Simulation summary

Calculations on Mo3ReS8 in P-6m2 (+2% [11-20] uniaxial strain, lateral dimensions fixed) with PBE+D3(BJ) yield a density of states within about 0.4 eV of the Fermi energy of 0.266 states/eV per atom, a total energy per atom referenced to zero strain of 3.510 meV per atom and a tension-positive uniaxial stress of 3.195 GPa.
With WC, we obtain for wurtzite AlSb in P63mc (remark: doubtful: it includes the strain energy of another functional's geometry) a relative energy vs. the sphalerite-type polymorph of 3.18 meV per atom.
With PBE0, we obtain for Hf3TiO8 in P-43m a calculated band gap of 5.96 eV.
Calculations on beryllium chloride (BeCl2) in P-3m1 (+1.6% [1-100] uniaxial strain, lateral dimensions fixed) with PBE+D3(BJ) yield an average distance from each atom to its closest neighbor of 2.245 angstrom, a minimum first-shell distance around Cl of 2.245 angstrom and a largest Cl–ligand distance in the first coordination shell of 2.286 angstrom.
Calculations on double perovskite Sr2AlTaO6 in Fm-3m with GGA-PBEsol (remark: doubtful) yield a hole conductivity effective mass (directional harmonic mean) of 1.108 m_e.
Calculations on Na2BaNBr in P4/mmm (biaxially strained by +2% in the (110) plane) with GGA-PBEsol yield a mean atomic volume of 25.5 Å^3/atom.
With MACE-MPA-0 (machine-learned potential), we obtain for NaCl-type lutetium bismuthide (ε_[111] = +1.6%, uniaxial) a total energy per atom referenced to zero strain of 1.210 meV per atom and a tension-positive uniaxial stress of 0.817 GPa.
With PET-OMat-S (machine-learned potential), we obtain for CdZnO2 in P-4m2 a mean atomic volume of 14.5 Å^3/atom.
With PET-OMat-S (machine-learned potential), we obtain for Zr3C2N in P-31m a bulk modulus of 221 GPa.
Calculations on CdZnSn2O6 in R3 (ε_[11-20] = -1.5%, uniaxial) with HSE06@PBE yield a calculated min. direct gap of 3.011 eV.
With SevenNet-l3i5 (machine-learned potential), we obtain for CaSrSn2Se6 in Fm-3m an elastic Debye temperature θD of 196.9 K.
Calculations on SnGe3S4 in Pm (keeping the SnGe3Se4 lattice) with rev-vdW-DF2 yield a calculated band gap of 1.31 eV. When Ge0.75Sn0.25S (Pnma) is measured, the band gap is 1.4 eV (nanostructure, diffuse reflectance).
With PET-MAD-S 1.6 (machine-learned potential), we obtain for SiGe2C in P-4m2 (remark: without LO-TO splitting) a highest optical phonon frequency at Γ of 586 cm⁻¹.
With GFN1-xTB (tight binding), we obtain for TaWMo2Se8 in Pmm2 a density of states within about 0.4 eV of the Fermi energy of 0.310 states/eV per atom.
Calculations on MgSnSb2 in Ima2 with GGA-PBE yield a mean atomic volume of 27.6 Å^3/atom.
With LDA, we obtain for SrCdO2 in P4/mmm (on the lattice of SrFeO2) a calculated band gap of 0.00 eV.